With r²SCAN, we obtain for Ba3GeSe4 [P4/mmm] a formation energy of -1.70 eV atom⁻¹.

Calculations on MgAu2SiTe4 [#121] with PBEsol yield a formation energy of -0.15 eV atom⁻¹.

Calculations on C4H16Cl4FeN2 [#14] (at 2 gigapascals) with HISS yield a calculated Eg of 5.10 eV.

With PBEsol, we obtain for BaAu2O2 [#141] a V/N of 18.6 Å³ per atom.

With HSE06, we obtain for In4Al3Sb4As3 [#44] (remark: doubtful: it includes the strain energy of another functional's geometry) a formation energy of -0.30 eV atom⁻¹.

Calculations on V2MnIr9 [#123] with SevenNet-0 (machine-learned potential) (remark: not the ground state; without LO-TO splitting) yield a highest phonon wavenumber at q = 0 (without LO–TO splitting) of 240 cm^-1.

With r²SCAN, we obtain for Mg2ZnS2Te [#36] a calculated lowest direct bandgap of 3.160 eV.

Calculations on a two-dimensional crystal of SnGeS3 (under an in-plane biaxial strain of +2%) with PBEsol yield an ionization potential (IP) of 5.62 eV.

Calculations on HfZr4Se5Te5 [#156] (under uniaxial strain of +1.5% in the [1-100] direction) with r2SCAN+rVV10 yield an electronic density of states near the Fermi level (within about 0.4 eV) of 0.223 states/eV per atom, a total energy per atom referenced to zero strain of 1.535 meV atom⁻¹ and an axial stress under uniaxial loading (tensile positive) of 1.270 GPa.

Calculations on Ba3Mg3In2Ga [#189] with HSE03 yield an electronic density of states near the Fermi level (within about 0.2 eV) of 0.837 states/eV per atom.

With LDA, we obtain for UB2C [#166] a net spin moment of 0.29 μ_B/atom.

In experiments on Sr3V2O8 (R-3m), the volume is 14.10 Å³/atom (diffraction). With HSE06, we obtain for strontium orthovanadate [#12] a V/N of 14.2 Å³ per atom.